Task: estimate the MACE-MPA-0 (machine-learned potential) result for cubic barium metaplumbate.
Answer: V/N 16.5 A^3/atom
Experiment gives BaPbO3 (C2/m) a volume of 15.47 Å³/atom (diffraction).

Task: estimate the PBE result for DyLuPt2Bi2 in P-4m2 (1 + 1 superlattice).
Answer: V/N 25.4 A^3/atom

Q: What does PBEsol give for ZnSnSbAs in I2_12_12_1, No. 24 (1 + 1 superlattice)?
A: The V/N is 28.0 A^3/atom.

Task: estimate the r2SCAN result for TiMo2RuC2 in Imm2, No. 44.
Answer: V/N 12.1 A^3/atom

Q: What does r2SCAN give for PdPtGeSi in Pm (1 + 1 superlattice)?
A: The V/N is 15.7 A^3/atom.

Task: estimate the PET-OMat-S (machine-learned potential) result for Pb2FeSe2Te in P3m1, No. 156.
Answer: V/N 26.9 A^3/atom

Task: estimate the PBE result for Y2Ag2MgSn in P3m1, No. 156 (2 + 2 superlattice).
Answer: V/N 23.8 A^3/atom

Task: estimate the PW91 result for A15 Nb3Ga in Pm-3n.
Answer: V/N 17.3 A^3/atom
When Nb3Ga (Pm-3n) is measured, the volume is 17.21 Å³/atom (diffraction).